## CdMg5S5Se (P3m1)
hybrid DFT (HSE06) results
electron effective mass: 0.27 m₀

## dialuminum tritelluride (Cc, No. 9), P = 2 GPa
DFT (r2SCAN) results
ε(0): 9.7

## HfTiVN3 (P3m1)
hybrid DFT (HSE06) results
DOS within ~0.2 eV of EF: 0.371 states/eV per atom
Voigt–Reuss–Hill shear modulus: 166.6 GPa
Hill-averaged Young's modulus: 415.4 GPa
elastic stiffness constant C11: 449.0 GPa
elastic stiffness constant C12: 121.2 GPa
elastic stiffness constant C13: 213.0 GPa

## yttrium ruthenium phosphide (YRu2P2) (I4/mmm, No. 139)
DFT (r2SCAN) results
density: 7.536 g/cm3
nearest-neighbor distance averaged over all atoms: 2.490 Å
cell parameter a: 4.032 Å
c: 9.569 Å
average of the 16 shortest interatomic distances from the Y site: 3.112 Å

## K2Cu2SSe (Amm2, No. 38)
MACE-MPA-0+D3(BJ) (machine-learned potential) results
remark: without LO-TO splitting
maximum zone-center phonon frequency (no LO-TO splitting): 413 cm-1

## InNiBi intermetallic (F-43m, No. 216), lattice fixed to that of InNiSb
DFT (r2SCAN) results
nearest-neighbor distance averaged over all atoms: 2.695 Å
average of the 4 shortest interatomic distances from the Bi site: 2.695 Å

## indium aluminum phosphide (InAl3P4) (Pm, No. 6)
PET-OMAD-S (machine-learned potential) results
incompressibility: 77 GPa

## potassium gallium indium oxide (K2GaInO4) (P2/m, No. 10)
DFT (PBEsol) results
lowest zone-center optical phonon frequency (negative if imaginary): 107.6 cm-1
mean clamped-ion dielectric constant: 3.911
directionally averaged long-wavelength refractive index: 1.978

## Sc2GeSe4 (R-3m, No. 166)
HISS+SOC results
theoretical VBM–CBM gap: 0.00 eV

## GaAl3InBAs6 (Cm, No. 8)
PET-OMat-S+D3(BJ) (machine-learned potential) results
incompressibility: 73 GPa

## Ti5Cu intermetallic (Cmmm, No. 65)
HISS results
DOS within ~0.2 eV of EF: 0.696 states/eV per atom

## SrTe (P63/mmc), +2.4% uniaxial strain along [11-20]
hybrid DFT (HSE06) results
theoretical VBM–CBM gap: 2.54 eV
experimental value: unstrained SrTe (Fm-3m): smallest direct gap 3.6 eV (optical spectroscopy)